* LaPdBi (space group #216): PBE0 a-axis length 6.908 Å [measured: a = 6.82 Å]